First-principles data

monoclinic Zn₁₆Nb₇AsN₂₄ (space group Pm, #6) / r²SCANh / calculated E_gap: 3.13 eV
hexagonal KCrO₂ (space group P6₃/mmc, #194) / DFT-r2SCAN / average volume per atom: 11.9 A^3/atom [lab value: KCrO2 (R-3m): volume 11.97 Å³/atom (diffraction)]